DFT results

formula & space group & system & method & result & experiment \\
\hline
C₃Se₈ & No. 2 & at 0.5 GPa & r2SCAN+D3(BJ) & lattice constant a 4.413 angstrom; b-axis length 9.634 angstrom; cell length c 12.27 angstrom; volumetric mass density 4.392 g/cm³; average nearest-neighbour interatomic distance 1.904 angstrom; minimum first-shell distance around C 1.354 angstrom & - \\
Ga₃Al₂N₄P & No. 160 & +2.4% uniaxial strain along [0001] & DFT (r2SCAN) & lattice constant a 3.246 angstrom; cell length c 41.73 angstrom; volumetric mass density 4.580 g/cm³; average nearest-neighbour interatomic distance 1.977 angstrom; minimum first-shell distance around Ga 1.965 angstrom; longest center-to-vertex distance in the Ga coordination polyhedron 1.995 angstrom & - \\
RuNi3Cu2 & P3m1 & - & DFT (PBEsol) & lattice constant a 2.535 angstrom; cell length c 12.24 angstrom; volumetric mass density 9.852 g/cm³; average nearest-neighbour interatomic distance 2.477 angstrom & - \\
Ca₂MoO₅ & No. 5 & -1.5% biaxial strain in the (001) plane & hybrid DFT (HSE06) & lattice constant a 10.33 angstrom; b-axis length 4.291 angstrom; cell length c 6.460 angstrom; volumetric mass density 3.574 g/cm³; average nearest-neighbour interatomic distance 1.945 angstrom; minimum first-shell distance around Ca 2.277 angstrom & - \\
ScP & P-6m2 & - & DFT (r2SCAN) & lattice constant a 3.684 angstrom; cell length c 3.342 angstrom; volumetric mass density 3.211 g/cm³; average nearest-neighbour interatomic distance 2.705 angstrom; minimum first-shell distance around P 2.705 angstrom; longest center-to-vertex distance in the P coordination polyhedron 2.705 angstrom & ScP (Fm-3m): density 3.28 g/cm³ (X-ray) \\
RuNi3Ge2Si2 & Amm2 & - & DFT (r2SCAN) & lattice constant a 3.075 angstrom; b-axis length 6.732 angstrom; cell length c 9.719 angstrom; volumetric mass density 7.900 g/cm³; average nearest-neighbour interatomic distance 2.366 angstrom; minimum first-shell distance around Ge 2.375 angstrom & - \\
C₄H₆O₂S₂ & No. 2 & at 1.5 GPa & HSE06+D3 & lattice constant a 5.072 angstrom; b-axis length 5.516 angstrom; cell length c 10.40 angstrom; volumetric mass density 1.817 g/cm³; average nearest-neighbour interatomic distance 1.201 angstrom; minimum first-shell distance around O 1.014 angstrom & C4H6O2S2 (P-1): a = 5.291, b = 5.784, c = 10.625 Å (single crystal, 153 K, single-crystal X-ray diffraction, on the paper's own axes) \\
Ni₇Sn & No. 187 & - & DFT (r2SCAN) & lattice constant a 5.093 angstrom; cell length c 4.148 angstrom; volumetric mass density 9.437 g/cm³; average nearest-neighbour interatomic distance 2.485 angstrom; minimum first-shell distance around Sn 2.547 angstrom; longest center-to-vertex distance in the Sn coordination polyhedron 2.589 angstrom & - \\
enargite-type copper selenophosphate & - & - & DFT (r2SCAN) & lattice constant a 7.677 angstrom; b-axis length 6.667 angstrom; cell length c 6.377 angstrom; volumetric mass density 5.470 g/cm³; average nearest-neighbour interatomic distance 2.316 angstrom & a = 7.685, b = 6.656, c = 6.377 Å (on the paper's own axes) \\
LaAlP₂O₆ & No. 166 & at 15 GPa & hybrid DFT (HSE06) & lattice constant a 4.947 angstrom; cell length c 14.85 angstrom; volumetric mass density 5.127 g/cm³; average nearest-neighbour interatomic distance 1.718 angstrom; minimum first-shell distance around Al 1.862 angstrom; longest center-to-vertex distance in the Al coordination polyhedron 1.862 angstrom & - \\
PtP & No. 166 & -1.5% biaxial strain in the (0001) plane & DFT (r2SCAN) & lattice constant a 3.873 angstrom; cell length c 15.08 angstrom; volumetric mass density 11.49 g/cm³; average nearest-neighbour interatomic distance 2.348 angstrom; minimum first-shell distance around P 2.348 angstrom; longest center-to-vertex distance in the P coordination polyhedron 2.571 angstrom & - \\
Ti₈FeCo₃In₄ & No. 1 & at 4 GPa & DFT (r2SCAN) & lattice constant a 6.114 angstrom; b-axis length 6.352 angstrom; cell length c 7.532 angstrom; volumetric mass density 6.918 g/cm³; average nearest-neighbour interatomic distance 2.430 angstrom; minimum first-shell distance around In 2.662 angstrom & - \\
CO₂ (carbon dioxide) & No. 167 & at 1 GPa & HSE06+D3 & lattice constant a 9.741 angstrom; cell length c 12.02 angstrom; volumetric mass density 1.775 g/cm³; average nearest-neighbour interatomic distance 1.161 angstrom & CO2 (solid, Pa-3) at ambient pressure: density 1.53 g/cm³ \\
PbCdSn2S4 & I4/mmm & - & DFT (r2SCAN) & lattice constant a 5.806 angstrom; cell length c 11.40 angstrom; volumetric mass density 5.921 g/cm³; average nearest-neighbour interatomic distance 2.790 angstrom & - \\
CdHgZn4O6 & P3m1 & - & DFT (PBEsol) & lattice constant a 3.311 angstrom; cell length c 16.83 angstrom; volumetric mass density 6.966 g/cm³; average nearest-neighbour interatomic distance 2.011 angstrom & - \\
RhPd₄Zn₅ & No. 123 & +3% uniaxial strain along [001] & DFT (r2SCAN) & lattice constant a 3.017 angstrom; cell length c 15.29 angstrom; volumetric mass density 10.21 g/cm³; average nearest-neighbour interatomic distance 2.611 angstrom; minimum first-shell distance around Rh 2.583 angstrom; longest center-to-vertex distance in the Rh coordination polyhedron 2.583 angstrom & - \\
C9H5N & P-1 & at 2 GPa & r2SCAN+D3(BJ) & lattice constant a 3.546 angstrom; b-axis length 8.412 angstrom; cell length c 10.02 angstrom; volumetric mass density 1.482 g/cm³; average nearest-neighbour interatomic distance 1.146 angstrom; minimum first-shell distance around C 1.079 angstrom & - \\
HfZr₂Ni₄Ge₄ & No. 71 & +1% uniaxial strain along [100] & DFT (r2SCAN) & lattice constant a 3.952 angstrom; b-axis length 6.453 angstrom; cell length c 12.90 angstrom; volumetric mass density 8.949 g/cm³; average nearest-neighbour interatomic distance 2.492 angstrom; minimum first-shell distance around Hf 2.744 angstrom & - \\
LaPtPdAl2 & P4/nmm & - & DFT (PBEsol) & lattice constant a 4.354 angstrom; cell length c 10.10 angstrom; volumetric mass density 8.576 g/cm³; average nearest-neighbour interatomic distance 2.661 angstrom & - \\
TaNb2MoS8 & P-6m2 & +1.5% uniaxial strain along [1-100] & r2SCAN+D3(BJ) & lattice constant a 3.321 angstrom; cell length c 24.41 angstrom; volumetric mass density 5.175 g/cm³; average nearest-neighbour interatomic distance 2.452 angstrom; minimum first-shell distance around Mo 2.428 angstrom; longest center-to-vertex distance in the Mo coordination polyhedron 2.444 angstrom & - \\
Cu5Zn2Ga & I4/mmm & +2.4% uniaxial strain along [110] & DFT (r2SCAN) & lattice constant a 3.851 angstrom; cell length c 13.34 angstrom; volumetric mass density 8.699 g/cm³; average nearest-neighbour interatomic distance 2.535 angstrom; minimum first-shell distance around Zn 2.535 angstrom; longest center-to-vertex distance in the Zn coordination polyhedron 2.731 angstrom & - \\
BTe3O3F15 & P63/m & -3% biaxial strain in the (0001) plane & HSE06+D3 & lattice constant a 8.891 angstrom; cell length c 9.085 angstrom; volumetric mass density 3.879 g/cm³; average nearest-neighbour interatomic distance 1.744 angstrom; minimum first-shell distance around Te 1.826 angstrom; longest center-to-vertex distance in the Te coordination polyhedron 1.871 angstrom & unstrained BTe3O3F15 (P63/m): a = 9.218, c = 9.207 Å (diffraction) \\
SiO2 & Ama2 & at 16 GPa & hybrid DFT (HSE06) & lattice constant a 7.707 angstrom; b-axis length 8.180 angstrom; cell length c 4.249 angstrom; volumetric mass density 2.980 g/cm³; average nearest-neighbour interatomic distance 1.597 angstrom; minimum first-shell distance around O 1.595 angstrom & SiO2 (α tridymite, C2/c) at ambient pressure: density 2270 kg/m³ \\
HfNb₂P & No. 63 & at 20 GPa & DFT (r2SCAN) & lattice constant a 3.392 angstrom; b-axis length 9.569 angstrom; cell length c 7.805 angstrom; volumetric mass density 10.37 g/cm³; average nearest-neighbour interatomic distance 2.519 angstrom; minimum first-shell distance around Hf 2.643 angstrom & - \\